Computed values

crystal & symmetry & case & functional & result & experimental value \\
\hline
InLaSe$_3$ & P2$_1$/m, no. 11 & - & r2SCAN+rVV10 & density ρ 6.37 g/cc; energy above the convex hull of competing phases 4 meV/atom; cohesive energy per atom 4.52 eV per atom & InLaSe3 (hexagonal): density = 5.78 g/cm³ (directly measured density, not X-ray) \\
AgIr & R-3m, no. 166 & - & r2SCAN & magnetic moment per atom 0.00 μB/atom & - \\
NaCa2Se & P4/nmm & - & r2SCAN & average volume per atom 33.4 Å3/atom & - \\
Nb$_3$Zr$_6$C$_2$N$_7$ & R-3m, no. 166 & (01-15) facet & r2SCAN & surface energy per unit area 2.18 J/m2 & - \\
LaMg3InAs4 & P3m1 & - & r2SCAN+rVV10 & density ρ 4.69 g/cc; energy above the convex hull of competing phases 21 meV/atom; cohesive energy per atom 3.63 eV per atom; density of states at the Fermi level 0.07 per eV per atom & - \\
Pd$_6$LaSi$_3$ & P6$_3$mc, no. 186 & - & r2SCAN & average volume per atom 17.5 Å3/atom & - \\
ZnBaSbTe$_4$ & Pnnm, no. 58 & - & r2SCAN+rVV10 & density ρ 5.31 g/cc; energy above the convex hull of competing phases 61 meV/atom; cohesive energy per atom 3.15 eV per atom & - \\
SnSi$_6$ & P2$_1$/m, no. 11 & - & r2SCAN & average volume per atom 21.7 Å3/atom & - \\
RuY$_2$O$_6$ & P-3m1, no. 164 & - & r2SCAN & density ρ 5.87 g/cc; energy above the convex hull of competing phases 169 meV/atom; cohesive energy per atom 5.97 eV per atom; density of states at the Fermi level 0.25 per eV per atom & - \\
CsMn4AsS3 & Cmcm & - & HSE06 & enthalpy of formation -1.02 eV per atom & - \\
SrY2NiO5 & Pna21 & - & r2SCAN+U & magnetic moment per atom 0.00 μB/atom & - \\
lead difluoride & I4$_1$/amd, no. 141 & - & r2SCAN & average volume per atom 23.4 Å3/atom & PbF2 (Fm-3m): volume = 17.38 Å³/atom (diffraction) \\
Hf$_2$Se$_5$ & P2$_1$/m, no. 11 & - & r2SCAN+rVV10 & computed energy band gap 0.66 eV & - \\
Ga$_7$C & Fmm2, no. 42 & - & r2SCAN & average volume per atom 18.3 Å3/atom & - \\
dinickel trioxide & Fdd2, no. 43 & - & HSE06 & computed energy band gap 1.37 eV & - \\
Al$_2$Fe$_4$TaSc & P4/mmm, no. 123 & - & r2SCAN & average volume per atom 14.0 Å3/atom & - \\